DFT results

zirconium diselenide (ZrSe2), sheet; PBEsol; cell length a 3.742 angstrom; z_max − z_min of the atomic positions 3.159 angstrom
WMo3S6Se2 (space group P3m1, No. 156), neutral O interstitial, 36-atom cell; LDA (remark: doubtful: the cells may differ in a second way, such as a distortion that only some of them made, so their differences needn't come from the stated change); calculated electronic gap between occupied and empty levels 0.074 eV
MoReS4 (space group Pmma, No. 51), sheet, 2 layers; LDA; WF 4.68 eV
ordered Ge0.5Si0.5O2 (space group Pmmm, No. 47), neutral Ge-site vacancy (site 1 of 2), 36-atom cell; LDA (remark: doubtful: the moment doesn't fit the electron count, so bands are partly filled on this k-mesh); total spin magnetic moment of the cell 3.167 Bohr magnetons; maximum local spin moment 0.426 Bohr magnetons
B2 TiRu (space group Pm-3m), (110) surface, 10.8 Å film; vdW-DF-cx; WF 4.63 eV
ordered MgSe0.25Te0.75(11-20) (space group P3m1, No. 156), 4.5 Å film; PBE; E_surf 0.26 J/m²
BiSbI6 (space group R3, No. 146); HSE06@PBE; calculated direct band gap 2.730 eV
MgAg2La(110) (space group Fm-3m, No. 225), 5.0 Å film; revPBE; electronic density of states near the Fermi level (within about 0.2 eV) 0.837 states/eV per atom
α-Ti (space group P63/mmc), Mg substituting for Ti, 2.78% Mg; PBE; electronic density of states near the Fermi level (within about 0.4 eV) 1.254 states/eV per atom
ZrTiNbN3 (space group Imm2); PBE; formation energy per atom -1.48 eV atom⁻¹
InAlGa2O6 (space group R3, No. 146); PBE; theoretical density 5.978 g/cm3; mean nearest-neighbour (NN) spacing 1.955 angstrom; cell length a 5.127 angstrom; lattice parameter c 13.81 angstrom; average distance between Al and its 6 nearest neighbours 1.948 angstrom; average distance between Ga and its 6 nearest neighbours 2.047 angstrom
ordered Ga0.8Al0.2P(11-20) (space group R3m, No. 160), 7.6 Å film; LDA; calculated band gap 1.09 eV
NiClBr (space group R3m, No. 160); PBE+D3(BJ); formation energy per atom -0.65 eV atom⁻¹
GaAl2P3 (space group Imm2, No. 44); r2SCAN; volume 20.5 Å3/atom
Ru2N(11-20) (space group R-3m, No. 166), 6.9 Å film; PBE; WF 5.56 eV
YScAlN3 (space group P2/m); MACE-MPA-0 (machine-learned potential); compression modulus 180 GPa
GaInAlN3(100) (space group C2/m, No. 12), 22.5 Å film; PBEsol; ionisation energy 6.56 eV
MgSc (space group R-3m, No. 166), neutral Mg-site vacancy, 32-atom cell; LDA; electronic density of states near the Fermi level (within about 0.4 eV) 1.208 states/eV per atom
α-tin(II) sulfide (space group Pnma, No. 62); LDA; calculated band gap 0.86 eV; vs observed: band gap = 1.16 eV (orthorhombic (GeS-type, Pnma), single crystal, 20 K, x-polarised optical absorption)
Sn2PtS4Se2 (space group C2/m, No. 12); optB88-vdW; calculated band gap 0.18 eV
wurtzite cadmium telluride(10-10), 12.1 Å film; PBE; calculated band gap 1.19 eV; vs observed: CdTe (P63mc): band gap = 1.47 eV (film, UV-Vis absorption)
LiMgH3(11-20) (space group R3c, No. 161), 9.9 Å film; r2SCAN (remark: doubtful: it includes the strain energy of another functional's geometry); E_surf 0.68 J/m²
In3GaAlP4As (space group Cm, No. 8); r2SCAN; calculated band gap 1.34 eV
AgCu2Sn(010) (space group P21/m, No. 11), 4.5 Å film; PBE; mean nearest-neighbour (NN) spacing 2.669 angstrom; film thickness (nucleus to nucleus) 2.510 angstrom; shortest interatomic contact 2.531 angstrom